DFT results

Sn2SeTe in Cm, +1% uniaxial strain along [100]; rev-vdW-DF2 (remark: doubtful: the gap is so narrow that the bands may be inverted); electron effective mass: 0.18 m_e
InTlF6 in P3; HSE06 hybrid DFT; density: 5.394 g/cm^3; average distance from each atom to its closest neighbor: 2.102 Å; unit cell dimension a: 5.584 Å; c-axis lattice parameter: 14.82 Å
Ga2BiSb in P-4m2, 33% unlike-species pairs, P-4m2 ordering; r2SCAN meta-GGA; E_form: -0.12 eV atom⁻¹
wurtzite ZnSe, under uniaxial strain of -0.75% in the [1-100] direction; HSE06 hybrid DFT; V/N: 23.1 Å^3/atom; vs measured: unstrained ZnSe (P63mc): volume = 22.39 Å³/atom (diffraction)
MnGe4S5 in I4, spins ferromagnetic; CAM-B3LYP; magnetic moment: 0.50 μB per atom
Ti2VSe6 in C2/m; rev-vdW-DF2; density of states within about 0.2 eV of the Fermi energy: 0.589 states/eV per atom; spin polarisation in the vicinity of the Fermi level: 35.82 %; largest local magnetic moment (spin contribution): 0.568 Bohr magnetons
Cr2Fe2PtNi3 in I4mm; PET-OMat-S (machine-learned potential); E_form: -0.04 eV atom⁻¹
Ta3W2Mo3 in Pmmm; r2SCAN meta-GGA; unit cell dimension a: 4.526 Å; cell length b: 4.545 Å; c-axis lattice parameter: 6.422 Å; density: 15.06 g/cm^3; average distance from each atom to its closest neighbor: 2.769 Å; shortest Mo–neighbor distance in the first coordination shell: 2.762 Å
Sr2NbN3 in C2/c, (001) plane strained biaxially by +2%; HSE06 hybrid DFT; V/N: 18.1 Å^3/atom
C6H4ClNO2 in P1, under 4 GPa pressure; GLLB-SC; calculated minimum direct energy gap: 4.401 eV
TiCo2RuSi5 in P3m1; r2SCAN meta-GGA; density: 5.405 g/cm^3; average distance from each atom to its closest neighbor: 2.330 Å; unit cell dimension a: 3.905 Å; c-axis lattice parameter: 9.472 Å; ⟨dNN⟩ (Ru site, 8-fold coordination): 2.449 Å
Fe3Pt4Cu in P4/mmm; HSE06 hybrid DFT; E_form: -0.46 eV atom⁻¹